We ran DFT-PBE on palladium ditelluride (space group No. 164) and found that its volume is 26.0 Å³/atom. In experiments on it, the volume is 23.90 Å³/atom (113 K, diffraction).
We ran MACE-MPA-0 (machine-learned potential) on Ni3SnIn2 (space group P-6m2) (remark: without LO-TO splitting) and found that its highest zone-center phonon is 217 cm-1.
We ran DFT (LDA) on A15 trimolybdenum silicide (on the lattice of Mo3Ge) and found that its theoretical band gap is 0.00 eV. In experiments on unstrained Mo3Si (Pm-3n), the band gap is 0 eV (a metal, no gap).
We ran vdW-DF-cx on Pb3ScSe4 (space group No. 221) (remark: doubtful) and found that its density of states within about 0.4 eV of the Fermi level is 0.528 states/eV per atom.